[HISS] Sc3Se2S (Immm), (001) surface, 22.8 Å film: theoretical band-gap energy = 0.0 eV
[HSE12] AlNi5Pt6 (C2/m, no. 12): theoretical band-gap energy = 0.0 eV
[HISS] ordered Hf1.5Zr0.5Co (Pmc21, no. 26), (110) surface, 3.8 Å thick: theoretical band-gap energy = 0.0 eV
[v2-sregTM] AsC2PTi4 (P-6m2, no. 187), (11-20) surface, 4.7 Å thick: theoretical band-gap energy = 0.0 eV
[PBEsol] TiMn7In (Imm2) (remark: doubtful): theoretical band-gap energy = 0.0 eV
[HSE06] CaPt5Y4 (P4/mmm, no. 123), (101) surface, 10.2 Å thick: theoretical band-gap energy = 0.0 eV
[r²SCAN+D3(BJ)] As3Cl3S2Se (R3, no. 146): theoretical band-gap energy = 1.5 eV
[vdW-DF2] F7InKTl (Amm2, no. 38): theoretical band-gap energy = 2.7 eV
[HISS] Au4La (I4/mmm, no. 139), (001) surface, 7.2 Å thick: theoretical band-gap energy = 0.0 eV
[PBEsol+DMFT] FeSi4P4 (P1): theoretical band-gap energy = 0.9 eV; vs observed: band gap = 1.18 eV (powder, diffuse reflectance)
[HSE06] Ba2Br2HgO2 (C2/m, no. 12), (010) surface, 8.5 Å thick: theoretical band-gap energy = 4.4 eV
[HSE06] zinc-blende beryllia, (110) surface, 10.8 Å thick: theoretical band-gap energy = 7.4 eV; vs observed: bulk BeO (P63mc): band gap = 10.4 eV
[HSE06] zinc tungstate, (001) surface slab, ~8 Å thick ({101} of the parent tetragonal lattice), outermost O replaced by S: theoretical band-gap energy = 2.0 eV
[HSE06] AlIn2Sb3 (Imm2, no. 44): theoretical band-gap energy = 0.0 eV
[vdW-DF3-opt2] LaPt, (110) surface slab, film thickness ~13 Å: theoretical band-gap energy = 0.0 eV
[EV93] GeRhSc (Pnma, no. 62), (010) surface, 6.2 Å thick: theoretical band-gap energy = 0.0 eV
[HSEsol] TiNb2 (I4/mmm), (110) surface, 11.5 Å film: theoretical band-gap energy = 0.0 eV
[r2SCAN] antifluorite magnesium germanide (Fm-3m, no. 225): theoretical band-gap energy = 0.4 eV; vs observed: band gap = 0.54 eV (polycrystal)
[HISS] Al2Co2Ni3 (C2/m, no. 12), (100) surface, 7.5 Å thick: theoretical band-gap energy = 0.0 eV
[HISS] Au4BiPd5 (P4/mmm, no. 123), (110) surface, 7.1 Å thick: theoretical band-gap energy = 0.0 eV
[HSE06] AlCoRhZn (F-43m, no. 216), (110) surface, 4.1 Å thick: theoretical band-gap energy = 0.0 eV
[HSE06] CuZn8 (I4/mmm, no. 139): theoretical band-gap energy = 0.0 eV
[HSE06] Y5Sn3 (I4/mcm): theoretical band-gap energy = 0.0 eV
[PBEsol+DMFT] Co3Nb2Ru (P63/mmc, no. 194): theoretical band-gap energy = 0.0 eV